{"formula": "trigonal GaSrSiH(11-20) surface", "sg": "#156", "case": "6.3 Å thin film", "xc": "rSCAN", "conduction band minimum below the vacuum level [eV]": 3.95}
{"formula": "monoclinic AlBNP(010) surface", "sg": "#8", "case": "6.1 Å thin film", "xc": "DFT (PBEsol)", "IP [eV]": 4.99}
{"formula": "rock-salt BaTe(110) surface", "case": "9.8 Å thin film", "xc": "hybrid DFT (HSE06)", "conduction band minimum below the vacuum level [eV]": 2.24, "lab value": "BaTe (cubic, Fm-3m): electron affinity = 1.43 eV (298 K)"}
{"formula": "trigonal SiGe(11-20) surface", "sg": "#164", "case": "5.9 Å slab, dangling bonds saturated with H", "xc": "DFT (PBE)", "film thickness t between the outermost non-hydrogen atom centers [angstrom]": 3.986, "shortest distance between non-H atoms [angstrom]": 2.361}
{"formula": "Al4GeO8", "sg": "C2/m", "xc": "rigid-ion Morse (force field)", "B_0 [GPa]": 201}
{"formula": "rhombohedral Al2Tl2AuCo", "sg": "#166", "xc": "SevenNet-l3i5 (machine-learned potential)", "ΔE_f [eV atom⁻¹]": -0.10}
{"formula": "monoclinic SnGeSeS", "sg": "#6", "xc": "GW (G0W0 from PBE)", "calculated energy band gap [eV]": 1.00}
{"formula": "In3AlO6", "sg": "R3", "xc": "DFT (PBE)", "a [angstrom]": 5.383, "lattice parameter c [angstrom]": 14.22}
{"formula": "tetragonal Co2LaGe2(100) surface", "sg": "#139", "case": "6.0 Å thin film", "xc": "DFT (PBEsol)", "surface energy σ [J/m^2]": 1.72}
{"formula": "In2SeS", "case": "Sb substituting for S in a sheet, 25% Sb", "xc": "DFT (PBEsol)", "thickness t measured between outermost atomic centres [angstrom]": 5.568, "average of the 3 shortest interatomic distances from the doping site [angstrom]": 2.746, "relative change in area per atom [%]": 5.535}
{"formula": "CaSi", "case": "(001) film, about 8 Å thick, with Ba for the outermost Ca", "xc": "DFT (PBE)", "density of states N(E) averaged over approximately E_F ± 0.2 eV [states/eV per atom]": 0.527}
{"formula": "full-Heusler Pd2LiGe(110) surface", "case": "4.2 Å thin film", "xc": "WC", "remark": "doubtful: it includes the strain energy of another functional's geometry", "surface energy σ [J/m^2]": 0.94}
{"formula": "triclinic Al6In3CN8", "sg": "#1", "case": "dopants close together", "xc": "SevenNet-0+D3(BJ) (machine-learned potential)", "energy change ΔE on forming the pair from isolated defects [eV]": -0.558}
{"formula": "monoclinic GaCuI3Br", "sg": "#8", "xc": "vdW-DF-cx", "remark": "doubtful: the cell and its end members may not have kept one structure", "ΔE_mix vs. C2/m CuGaBr4 and C2/m CuGaI4 [meV atom⁻¹]": 8.293}
{"formula": "tetragonal HfC", "sg": "#139", "case": "scandium replacing hafnium, 12.5% Sc doping, +0.5% biaxial strain in the (001) plane", "xc": "DFT (PBEsol)", "a [angstrom]": 3.272, "lattice parameter c [angstrom]": 4.610, "average of the 6 shortest interatomic distances from the doping site [angstrom]": 2.324, "ΔV_atom/V_atom [%]": -0.052}
{"formula": "1T-FeCl2", "case": "free-standing 2D crystal, 3-layer stack", "xc": "rev-vdW-DF2", "calculated energy band gap [eV]": 0.00}
{"formula": "monoclinic SnSi3Ge2N8", "sg": "#6", "xc": "HSE06@PBE", "calculated energy band gap [eV]": 4.01}
{"formula": "monoclinic Ni3PdRu4Si4", "sg": "#6", "case": "neutral vacancy on the silicon sublattice (next to 6 Ni, 1 Pd and 2 Ru), 24-atom host supercell, chemical potentials taken from the elemental phases", "xc": "rev-vdW-DF2", "remark": "doubtful: it includes the strain energy of another functional's geometry", "formation energy E_f [eV]": 3.15}
{"formula": "L10 PtCo", "sg": "#123", "xc": "DFT (PBE)", "atomic volume [Å3/atom]": 13.5, "lab value": "volume = 13.34 Å³/atom (diffraction)"}
{"formula": "monoclinic GeSi3C3Sn", "sg": "#6", "xc": "DFT (PBE)", "atomic volume [Å3/atom]": 14.6}
{"formula": "niningerite (MgS)", "case": "neutral vacancy on the magnesium sublattice, calculated in a cell of 54 atoms", "xc": "PBE0", "max. atomic spin moment m_s [μ_B]": 0.107}
{"formula": "monoclinic Hf2SSe3", "sg": "#12", "xc": "HSE06@PBE", "calculated energy band gap [eV]": 1.14, "lab value": "Hf2SSe3 (alloy, P-3m1): band gap = 1.35 eV (300 K, optical absorption edge)"}
{"formula": "ZrCuSn2", "sg": "P4/nmm", "case": "(100) surface, 4.1 Å film", "xc": "vdW-DF-C09", "remark": "doubtful: it includes the strain energy of another functional's geometry", "surface energy σ [J/m^2]": 1.31}
{"formula": "tetragonal Ru2VTa(110) surface", "sg": "#123", "case": "8.3 Å thin film", "xc": "DFT (r2SCAN)", "surface energy σ [J/m^2]": 2.85}